C5H6O2 in P2_1/c, monoclinic (P = 1.5 GPa) was studied in PET-OMAD-S+D3(BJ) (machine-learned potential) (remark: without LO-TO splitting), where its highest phonon wavenumber at q = 0 (without LO–TO splitting) equals 3131 cm^-1. YLuLa2O6 in P-3m1, trigonal was studied in SG4 (remark: without LO-TO splitting), where its highest phonon wavenumber at q = 0 (without LO–TO splitting) equals 571 cm^-1. Within PET-MAD-S 1.6 (machine-learned potential), SrAu2SiS4 in I222, orthorhombic (remark: without LO-TO splitting) is found to have a highest phonon wavenumber at q = 0 (without LO–TO splitting) of 493 cm^-1. NaCrSe2 in P-3m1 was studied in PBEsol (remark: without LO-TO splitting), where its highest phonon wavenumber at q = 0 (without LO–TO splitting) equals 270 cm^-1. Within PET-OMat-S (machine-learned potential), FeIrN4 in P2_12_12, orthorhombic (remark: without LO-TO splitting) is found to have a highest phonon wavenumber at q = 0 (without LO–TO splitting) of 970 cm^-1. ScInSe2 in R-3m, rhombohedral was studied in r2SCAN (remark: without LO-TO splitting), where its highest phonon wavenumber at q = 0 (without LO–TO splitting) equals 269 cm^-1. Within rVV10, C3H6N2S in P2_1/c, monoclinic (P = 1 GPa) (remark: doubtful: the cells may differ in a second way, such as a distortion that only some of them made, so their differences needn't come from the stated change; without LO-TO splitting) is found to have a highest phonon wavenumber at q = 0 (without LO–TO splitting) of 3410 cm^-1. Within PET-OMat-S (machine-learned potential), TiMn4In in F-43m, cubic (remark: without LO-TO splitting) is found to have a highest phonon wavenumber at q = 0 (without LO–TO splitting) of 313 cm^-1. C24H12Cl6 in P-1, triclinic was studied in rVV10 (remark: without LO-TO splitting), where its highest phonon wavenumber at q = 0 (without LO–TO splitting) equals 3177 cm^-1. Within PBEsol, 6H-ZnS (remark: without LO-TO splitting) is found to have a highest phonon wavenumber at q = 0 (without LO–TO splitting) of 339 cm^-1. In the lab, ZnS (F-43m) shows a highest zone-centre phonon of 278 cm⁻¹ (at 16 K, by Raman scattering). Sr4Al5Cd in Amm2, orthorhombic was studied in PBEsol (remark: without LO-TO splitting), where its highest phonon wavenumber at q = 0 (without LO–TO splitting) equals 307 cm^-1. Within MACE-MPA-0 (machine-learned potential), CsMg3CdBi3 in Pmm2, orthorhombic (remark: without LO-TO splitting) is found to have a highest phonon wavenumber at q = 0 (without LO–TO splitting) of 211 cm^-1. Within PBEsol, KP3O8 in C2/m, monoclinic (remark: without LO-TO splitting) is found to have a highest phonon wavenumber at q = 0 (without LO–TO splitting) of 1261 cm^-1. Within PET-OMat-S (machine-learned potential), HfCo4Ga3 in I4/mmm, tetragonal (remark: without LO-TO splitting) is found to have a highest phonon wavenumber at q = 0 (without LO–TO splitting) of 251 cm^-1. NaNCO in R3m, rhombohedral (P = 4 GPa) was studied in CHGNet 0.3.0 (machine-learned potential) (remark: without LO-TO splitting), where its highest phonon wavenumber at q = 0 (without LO–TO splitting) equals 2238 cm^-1. tetragonal CHN (P = 2 GPa) was studied in HSE06+D3 (remark: without LO-TO splitting), where its highest phonon wavenumber at q = 0 (without LO–TO splitting) equals 3197 cm^-1. Nb2TaSiGe5 in C2 was studied in PBEsol (remark: without LO-TO splitting), where its highest phonon wavenumber at q = 0 (without LO–TO splitting) equals 353 cm^-1. ScInPbCl6 in P312 was studied in WC (remark: without LO-TO splitting), where its highest phonon wavenumber at q = 0 (without LO–TO splitting) equals 279 cm^-1. CsIO3 in R3m, rhombohedral was studied in PET-OMat-S (machine-learned potential) (remark: without LO-TO splitting), where its highest phonon wavenumber at q = 0 (without LO–TO splitting) equals 738 cm^-1. Within rVV10, C12H8Br2AgN4 in P-1, triclinic (remark: without LO-TO splitting) is found to have a highest phonon wavenumber at q = 0 (without LO–TO splitting) of 3116 cm^-1. Within PET-OMAD-S+D3(BJ) (machine-learned potential), MgZn3Se3Te in P3m1, trigonal (remark: without LO-TO splitting) is found to have a highest phonon wavenumber at q = 0 (without LO–TO splitting) of 314 cm^-1. Within PBEsol, murdochite-type Mg6MnO8 (remark: without LO-TO splitting) is found to have a highest phonon wavenumber at q = 0 (without LO–TO splitting) of 610 cm^-1. Nb6Mo5Pt in Immm, orthorhombic was studied in PET-OMat-S (machine-learned potential) (remark: without LO-TO splitting), where its highest phonon wavenumber at q = 0 (without LO–TO splitting) equals 242 cm^-1. BAl3SbAs3 in P3m1, trigonal was studied in PBEsol (remark: without LO-TO splitting), where its highest phonon wavenumber at q = 0 (without LO–TO splitting) equals 595 cm^-1.